Calculated properties

crystal & space group & system & functional & remark & result & lab value \\
\hline
monoclinic In2PbCl2Br2 & No. 12 & - & M08-HX & - & calculated smallest direct gap 4.337 eV & - \\
LaCo2B2 & I4/mmm & -2% biaxial strain in the (001) plane & MACE-MPA-0 (machine-learned potential) & - & energy relative to the unstrained cell 8.991 meV/atom; mean in-plane stress, positive in tension -5.590 GPa & - \\
tetragonal Ta2NbSb & No. 131 & - & PET-MAD-S 1.6 (machine-learned potential) & - & shear modulus (Hill average) 84.93 GPa; Young's modulus (Hill average) 216.3 GPa; elastic constant C11 330.6 GPa; elastic constant C12 67.87 GPa; elastic constant C13 80.41 GPa; elastic constant C33 313.9 GPa & - \\
rhombohedral BaZnS2 & No. 166 & - & GW (G0W0 from r2SCAN) & - & calculated smallest direct gap 5.107 eV & - \\
cubic Y6InBiO2 & No. 225 & - & DFT-r2SCAN & - & lattice constant a 9.573 Å; density 6.733 g/cm³; mean distance to the nearest neighbour 2.591 Å; mean distance from O to its 6 nearest neighbours 2.393 Å & - \\
orthorhombic Sr2MgGa7 & No. 21 & - & DFT-PBEsol & - & volume 21.0 Å³ per atom & - \\
Hf2PdSi2 & Immm & at 4.5 GPa & DFT-PBEsol & - & lowest optical phonon at the zone centre (negative if imaginary) 120.8 cm⁻¹ & - \\
hexagonal NaICl2 & No. 194 & - & PBEsol+D3(BJ) & - & hole mass (harmonic mean over directions) 1.015 m_e; elastic constant C11 21.40 GPa; elastic constant C12 11.30 GPa; elastic constant C13 18.40 GPa; elastic constant C33 71.32 GPa & - \\
Si2C3 & I-4m2 & at 2.5 GPa & DFT-r2SCAN & without LO-TO splitting & highest zone-center phonon 1040 cm⁻¹ & - \\
rhombohedral Sc2Se3 & No. 167 & - & DFT-PBEsol & without LO-TO splitting & highest zone-center phonon 294 cm⁻¹ & - \\
monoclinic VBiO5 & No. 15 & in the VSbO5 lattice & DFT-PBEsol & without LO-TO splitting & highest zone-center phonon 896 cm⁻¹ & - \\
tetragonal MgSnO2 & No. 107 & ε_biax = +1% in the (100) plane, all other strains zero & HSE06+D3 & - & lowest optical phonon at the zone centre (negative if imaginary) 216.2 cm⁻¹ & - \\
Na2CaHfTe4 & P2/m & at 8 GPa & DFT (LDA) & - & lowest optical phonon at the zone centre (negative if imaginary) 47.64 cm⁻¹ & - \\
gamma-InSe & - & -3% [1-100] uniaxial strain & rVV10 & without LO-TO splitting & highest zone-center phonon 215 cm⁻¹ & unstrained InSe (gamma (layered), R3m): highest zone-centre phonon 227 cm⁻¹ (Raman) \\
tetragonal BeLi2Cl4 & No. 121 & - & HSEsol & - & calculated band gap 7.54 eV & - \\
monoclinic Ac2NTeI & No. 12 & - & DFT-r2SCAN & - & density 6.848 g/cm³; mean distance to the nearest neighbour 2.865 Å; lattice constant a 17.54 Å; lattice constant b 4.369 Å; lattice constant c 10.09 Å; β of the conventional cell 114.9 ° & - \\